{"formula": "Al₄AsGaSb₄", "sg": "R3m, rhombohedral", "case": "(0001) plane strained biaxially by -3%", "xc": "HISS", "calculated bandgap energy [eV]": 0.90}
{"formula": "BiIn₂LaS₃Te", "sg": "Pm, monoclinic", "xc": "B3PW91", "calculated bandgap energy [eV]": 1.30}
{"formula": "Al₃Pt₂Rh", "sg": "P4/mmm, tetragonal", "xc": "HSE12", "calculated bandgap energy [eV]": 0.00}
{"formula": "KS₂Y", "sg": "P3̄m1, trigonal", "xc": "WC", "calculated bandgap energy [eV]": 2.30, "experiment": "KS2Y (R-3m): band gap 4.01 eV (doped, band edge in photoluminescence excitation)"}
{"formula": "AgCdLaSb₂", "sg": "P3m1, trigonal", "xc": "HSE06", "calculated bandgap energy [eV]": 0.55}
{"formula": "Hf2GeTiO8", "sg": "Cmmm", "xc": "r2SCAN", "calculated bandgap energy [eV]": 2.15}
{"formula": "Au₃NPd", "sg": "Pm3̄m, cubic", "xc": "HSE06", "calculated bandgap energy [eV]": 0.00}
{"formula": "AlN₂Sc", "sg": "C2/m, monoclinic", "xc": "HSE06", "calculated bandgap energy [eV]": 1.90}
{"formula": "SrBi2O4", "sg": "C2/m", "xc": "HISS+SOC", "calculated bandgap energy [eV]": 4.09}
{"formula": "Cd₂HgSe₄Zn", "sg": "R3m, rhombohedral", "xc": "HSE06", "calculated bandgap energy [eV]": 1.00}
{"formula": "Al₂In₃P₄Sb", "sg": "Imm2, orthorhombic", "xc": "LDA", "calculated bandgap energy [eV]": 0.40}
{"formula": "Al₂N₄ScY", "sg": "P4/mmm, tetragonal", "xc": "rVV10", "calculated bandgap energy [eV]": 0.79}